Compound	Space group	System	experimental value	Functional	Remark	Result
rhombohedral AlTe	R-3m	biaxial ε∥ = -0.75%, (0001) plane	-	evGW0@r²SCAN	-	calculated direct band gap 2.962 eV
orthorhombic MgTe	Pmmn	-	MgTe (F-43m): band gap 3.5 eV (quoted in the Experimental column of Table 1)	HSE06 hybrid DFT	-	calculated direct band gap 3.196 eV
ilmenite-type O3SnZn	-	-	band gap 3.7 eV (powder, optical absorption)	TASK	-	calculated direct band gap 3.185 eV
monoclinic Mo2O8Zr	C2/m	[100]–[010] shear strain: +3.38%	-	DD-r²SCANH	-	calculated direct band gap 5.484 eV
greenockite (CdS)	-	uniaxial [0001] strain of +1%	unstrained CdS (P63mc): band gap 2.4 eV (bulk)	r²SCAN+D3(BJ)	-	calculated direct band gap 1.602 eV
trigonal CrS4Se2W2	P3m1	-	-	rVV10	-	calculated direct band gap 0.753 eV
rhombohedral ordered Cd0.6Zn0.4Te	R3m	-	Cd0.6Zn0.4Te (alloy, F-43m): band gap 1.84 eV (film, 4.5 K, exciton photoluminescence plus binding energy)	HSEsol	-	calculated direct band gap 1.607 eV
Br3F	Cmc21	at 6 GPa	-	HSE06+D3	-	calculated direct band gap 2.800 eV
rhombohedral HfS8Sn3	R-3m	in the TiSn3S8 lattice	-	DD-r²SCANH	-	calculated direct band gap 1.841 eV
orthorhombic InKSe4TaTl	I222	-	-	TM	-	calculated direct band gap 1.753 eV
tetragonal BeSe	P4/nmm	uniaxial [100] strain of -1%	unstrained BeSe (zincblende, F-43m): smallest direct gap 5.5 eV (direct gap at zone centre)	AK13	-	calculated direct band gap 4.018 eV
orthorhombic Mg3O5Sr2	Immm	-	-	mBEEF	-	calculated direct band gap 2.626 eV
CsAuF6	R-3m	+0.5% biaxial strain in the (0001) plane	-	PBE0-1/3+SOC	-	calculated direct band gap 6.492 eV; energy relative to the unstrained structure 0.078 meV per atom; average in-plane stress (tensile positive) 0.124 GPa
tetragonal scheelite BiVO4	I41/a	+2% uniaxial strain along [001], other dimensions held	-	rMS-RPBEl	-	calculated direct band gap 2.448 eV
monoclinic C2F4S2	P21/c	-	-	ωB97X	-	calculated direct band gap 9.835 eV
CaGa2Te4	P-42m	-	-	HSE06 hybrid DFT	-	calculated direct band gap 1.416 eV
rhombohedral Al2S4Zn	R-3m	-	-	HSE06+D3(BJ)	-	calculated direct band gap 2.625 eV
double perovskite Br6Cs2NaSc	Fm-3m	-	-	GGA-PBEsol	-	calculated direct band gap 3.161 eV
rhombohedral ordered Cd0.5Mg0.5Se0.25Te0.75	R3m	-	-	GW (G0W0@r²SCAN)	-	calculated direct band gap 2.229 eV
trigonal CaGeO6Se	P312	-	-	GW (G0W0@PBE)	-	calculated direct band gap 5.586 eV
TlSiP	R3m	on the lattice of AlSiP	-	HSE06 hybrid DFT	doubtful: a control may not isolate what it is meant to, or may not be quite as described	calculated direct band gap 0.895 eV
cubic Cs2F6Ni	Fm-3m	-	-	GGA-PBEsol	-	calculated direct band gap 1.710 eV
tetragonal GeMgN2	I-42d	at 3 GPa	GeMgN2 (Pna21): band gap 4.28 eV (film, optical transmittance)	HSE06 hybrid DFT	-	calculated direct band gap 4.112 eV
orthorhombic B2NP	Pmc21	biaxial ε∥ = +1.2%, (001) plane	-	TASK	-	calculated direct band gap 1.308 eV
rhombohedral As2S2Se	R-3m	-	-	DFT-LDA	-	calculated direct band gap 0.890 eV
rhombohedral Ba4ClHN2	R-3m	in the Sr4N2HCl lattice	-	HSE06 hybrid DFT	-	calculated direct band gap 1.465 eV
cubic AlAuLiSc	F-43m	in the LiScAuGa lattice	-	MGGAC	-	calculated direct band gap 1.233 eV
monoclinic O3Pb2	P21/c	-	-	HSE06 hybrid DFT	-	calculated direct band gap 2.172 eV
tetragonal CaN2Sn	I-42d	-	CaN2Sn (R-3m): band gap 2.3 eV (UV-vis diffuse reflectance)	r²SCANh	-	calculated direct band gap 2.382 eV
rhombohedral ordered ScGe0.5Sn0.5O3	R3	-	-	DD-r²SCANH	-	calculated direct band gap 3.919 eV
In4GeSb2S	I-42m	-	-	HSE06 hybrid DFT	-	calculated direct band gap 0.250 eV
rhombohedral AlLaO3	-	-	band gap 5.6 eV (perovskite)	HSE06 hybrid DFT	-	calculated direct band gap 5.400 eV